First-principles data

C54 TiSi₂, hafnium atom occupying a titanium lattice site (Hf(Ti)), dopant: Hf, 8.33% by GGA-PBE -> near-Fermi-level density of states (DOS, window half-width ≈ 0.4 eV) 0.364 states/eV per atom
tetragonal Hf₅CN₄ (I4/m, no. 87), neutral hafnium vacancy defect (v(Hf)) (next to 2 C and 4 N), 30-site supercell, all Δμ = 0 relative to the elemental phases by PW91 (remark: doubtful: it includes the strain energy of another functional's geometry) -> E_form 3.13 eV
monoclinic Al₅GaAs₂P₄ (Pm, no. 6) by LDA (remark: doubtful: it includes the strain energy of another functional's geometry) -> E_form -0.51 eV/atom
rhombohedral Al₂NP (R3m, no. 160), (112̄0) slab, 8.7-Å-thick slab by HSE06 -> conduction band minimum below the vacuum level 3.97 eV
trigonal GaB₂As₃ (P3m1, no. 156), neutral lithium in an interstitial position (Liᵢ), 24-site supercell, all Δμ = 0 relative to the elemental phases by PET-OMat-S (machine-learned potential) -> E_form 0.70 eV
cubic Mo (Im3̄m, no. 229) by LDA -> volume 15.1 A^3/atom [lab value: volume = 15.58 Å³/atom (diffraction)]
tetragonal Si₅Ge₂C (P4̄2m, no. 111) by LDA -> near-Fermi-level density of states (DOS, window half-width ≈ 0.4 eV) 0.102 states/eV per atom, shear modulus (VRH average) 72.91 GPa, Young's modulus (Voigt–Reuss–Hill average) 178.7 GPa, polycrystalline Poisson's ratio ν (Hill average) 0.225, HV (empirical estimate) 11.01 GPa, vL (polycrystal) 7.560 km s⁻¹
hexagonal Ag₄CuAl₅ intermetallic (P6̄m2, no. 187) by PET-OMat-S (machine-learned potential) -> bulk modulus K 95 GPa